| Formula | Symmetry | Case | Theory | Remark | Result | experiment |
|---|---|---|---|---|---|---|
| Sr2CaFeSi4O12 | C2 | - | r²SCAN | the magnetic order is undecided | site magnetic moment (max.) 3.47 μ_B; μ0M 0.19 T; E(lowest non-FM order) − E(FM) -2 meV per magnetic atom | - |
| chantalite (CaAl2SiO4(OH)4) | - | - | r²SCAN | - | crystal density 2.98 g cm⁻³; formation energy with respect to competing phases 4 meV/atom; atomisation energy per atom 5.35 eV atom⁻¹ | density = 2.8 g/cm³ (chantalite, tetragonal) |
| PbMo3O6(PO4)2 | P2_1/m | - | r2SCAN+U | - | mean atomic volume 13 A^3/atom | - |
| Mg32TeSe25S6 | P-6m2 | - | r²SCAN | - | shear modulus of elasticity 38 GPa; Young's modulus E 96 GPa | - |
| Mn2GeO6 | P4_2/mnm | element: O | r2SCAN+U | - | energy to create one oxygen vacancy on a crystal facet 0.16 eV | - |
| PbSm2ZrO7 | P2/c | - | r²SCAN | - | crystal density 7.67 g cm⁻³; formation energy with respect to competing phases 8 meV/atom | - |
| (31-2) Sc8C5 surface | C2/m | - | r²SCAN | - | surface energy 1.3 J m-2 | - |
| MAB phase Mn2AlB2 | - | - | r²SCAN | - | shear modulus of elasticity 140 GPa; Young's modulus E 313 GPa | shear modulus = 102 GPa (with 9 to 12 vol% of impurity phases, at 300 K, by resonant ultrasound spectroscopy, on a polycrystal), Young's modulus = 243 GPa (with 9 to 12 vol% of impurity phases, at 300 K, by resonant ultrasound spectroscopy, on a polycrystal) |
| La2Hg5Ga3 | Cmmm | - | r²SCAN | - | crystal density 10.04 g cm⁻³; formation energy with respect to competing phases 96 meV/atom; atomisation energy per atom 2.26 eV atom⁻¹; density of states at the Fermi level 0.54 per eV per atom | - |
| SrHf2O5 | Amm2 | - | r²SCAN | - | calculated electronic band gap 4.2 eV | - |
| Ca3Sc4O9 | C2/m | - | HSE | - | calculated smallest direct gap 4.74 eV | - |
| (101) CaMgPd surface | Pnma | - | learned potential, on a structure that it relaxed and DFT didn't | - | E_ads(H) from an ML potential on its own relaxed geometry without DFT relaxation -0.44 eV; ML-potential ΔE_ads(CO) on the ML-relaxed, not DFT-relaxed, structure -0.74 eV; E_ads(H) − E_ads(CO) (ML potential energies and geometry, not DFT-relaxed) 0.30 eV | - |